{"formula": "Ag2HgSiS4", "sg": "Pmn21", "xc": "WC", "calculated E_g^dir [eV]": 0.501}
{"formula": "Al4B3P7", "sg": "Imm2", "case": "on the lattice of Al4B3As7", "xc": "PBEsol", "calculated E_g^dir [eV]": 0.951}
{"formula": "CaB2F8", "sg": "P-3m1, no. 164", "xc": "DD-r2SCANH", "calculated E_g^dir [eV]": 14.63}
{"formula": "ε-FeSi", "sg": "P2_13, no. 198", "case": "at 12 GPa", "xc": "LDA", "remark": "doubtful: the gap is so narrow that the bands may be crossed or inverted", "calculated E_g^dir [eV]": 0.145, "measured": "FeSi (cubic FeSi (B20), P213) at ambient pressure: smallest direct gap 0.07 eV (single crystal, 7 K, spectroscopic ellipsometry)"}
{"formula": "Sr2GaSiAs", "sg": "P21/m", "xc": "HSE06", "calculated E_g^dir [eV]": 0.904}
{"formula": "GaPO4", "sg": "C2/m, no. 12", "case": "on the lattice of GaVO4", "xc": "optB88-vdW", "calculated E_g^dir [eV]": 1.306, "measured": "unstrained GaPO4 (P3121): band gap 7.1 eV"}
{"formula": "C18H14O2Se2", "sg": "P-1, no. 2", "case": "on the lattice of C18H14O2S2", "xc": "r2SCAN+D3(BJ)", "calculated E_g^dir [eV]": 1.064}
{"formula": "Ti3Pt3Ge2Si", "sg": "Imm2", "case": "+1.6% biaxial strain in the (001) plane, other dimensions held", "xc": "WC", "calculated E_g^dir [eV]": 1.036}
{"formula": "AgAlO2", "sg": "Pna2_1, no. 33", "case": "+1% biaxial strain in the (001) plane", "xc": "DD-PBE0", "calculated E_g^dir [eV]": 3.139, "median optical transition energy [eV]": 10.60}
{"formula": "Pb5CdSe6", "sg": "C2/m, no. 12", "xc": "r2SCAN", "calculated E_g^dir [eV]": 1.093}
{"formula": "La2YScO6", "sg": "P-6m2, no. 187", "case": "-1% uniaxial strain along [0001]", "xc": "HSE06", "calculated E_g^dir [eV]": 3.036, "strain energy per atom [meV/atom]": 2.128, "applied uniaxial stress (σ > 0 for tension) [GPa]": -3.341}
{"formula": "Li2TeI6", "sg": "R-3", "xc": "optB88-vdW", "calculated E_g^dir [eV]": 1.662}
{"formula": "MgZn3O4", "sg": "Pm", "case": "+1.5% uniaxial strain along [001], other dimensions held", "xc": "r2SCAN", "calculated E_g^dir [eV]": 1.746, "measured": "Mg0.25Zn0.75O (alloy, wurtzite, P63mc): band gap 3.8 eV (film, 300 K, optical absorption)"}
{"formula": "Hf2TeSe6", "sg": "P-31m", "xc": "HSE06+D3(BJ)", "calculated E_g^dir [eV]": 2.175}
{"formula": "C5H3BrN2Te2", "sg": "P1, no. 1", "case": "at 4 GPa", "xc": "HSE06+D3", "calculated E_g^dir [eV]": 1.738, "harmonic average of the effective mass of holes over crystal directions [m_e]": 0.431}
{"formula": "Mo2W2S5Te3", "sg": "P3m1", "xc": "HSE06+D3(BJ)", "calculated E_g^dir [eV]": 1.131, "harmonic average of the effective mass of holes over crystal directions [m_e]": 0.751}
{"formula": "Hg3Be5S7Se", "sg": "P3m1, no. 156", "case": "+1.6% biaxial strain in the (10-10) plane", "xc": "HSE06", "calculated E_g^dir [eV]": 1.135, "strain energy per atom [meV/atom]": 4.759, "mean in-plane stress (negative in compression) [GPa]": 2.462}
{"formula": "Hg6ZnCd5Se4Te8", "sg": "Fmm2, no. 42", "case": "+1.2% shear strain between [100] and [010]", "xc": "HSE06", "calculated E_g^dir [eV]": 0.497}
{"formula": "SrCu2O2", "sg": "I4_1/amd, no. 141", "xc": "HSE06", "calculated E_g^dir [eV]": 3.265, "measured": "band gap 3.3 eV (tetragonal, direct)"}
{"formula": "Mg2Hg6S5Se3", "sg": "P3m1, no. 156", "xc": "HSE06", "calculated E_g^dir [eV]": 0.411}
{"formula": "C20H12N4S4", "sg": "C2/c, no. 15", "case": "at 2 GPa", "xc": "HSE06+D3(BJ)", "calculated E_g^dir [eV]": 1.802}
{"formula": "Pb5ZnSeTe5", "sg": "P3m1, no. 156", "xc": "PBEsol", "calculated E_g^dir [eV]": 0.592}
{"formula": "MgTl2CdF6", "sg": "P4/mmm, no. 123", "case": "at 3 GPa", "xc": "HSE06", "calculated E_g^dir [eV]": 5.112}
{"formula": "ZnGa2GeO6", "sg": "R3, no. 146", "xc": "r2SCAN", "calculated E_g^dir [eV]": 3.157}
{"formula": "Cs2PdH6", "sg": "Fm-3m", "xc": "LDA", "calculated E_g^dir [eV]": 3.060}
{"formula": "monoclinic Cu2SiS3", "case": "at 10 GPa", "xc": "AM05", "calculated E_g^dir [eV]": 1.714, "measured": "Cu2SiS3 (Cc) at ambient pressure: band gap 2.56 eV (powder)"}
{"formula": "ScIn3AlN5", "sg": "Imm2, no. 44", "case": "+1% biaxial strain in the (001) plane", "xc": "DSH", "calculated E_g^dir [eV]": 1.831}
{"formula": "Bi2SO5", "sg": "P1, no. 1", "case": "at 5 GPa", "xc": "LC-ωPBE", "calculated E_g^dir [eV]": 9.367}
{"formula": "Pb5TaSb3O15", "sg": "P3m1, no. 156", "xc": "r2SCAN", "calculated E_g^dir [eV]": 1.955}
{"formula": "Ba5TaSb3O15", "sg": "P3m1, no. 156", "case": "on the lattice of Sr5TaSb3O15", "xc": "PBEsol", "calculated E_g^dir [eV]": 1.372}
{"formula": "Mg4ZnSeTe4", "sg": "Cm", "case": "+2.25% biaxial strain in the (001) plane", "xc": "PBEsol+D4", "calculated E_g^dir [eV]": 1.766}
{"formula": "Sr2SnH8", "sg": "C2/m, no. 12", "case": "+2% biaxial strain in the (001) plane, other dimensions held", "xc": "DD-r2SCANH", "calculated E_g^dir [eV]": 4.362}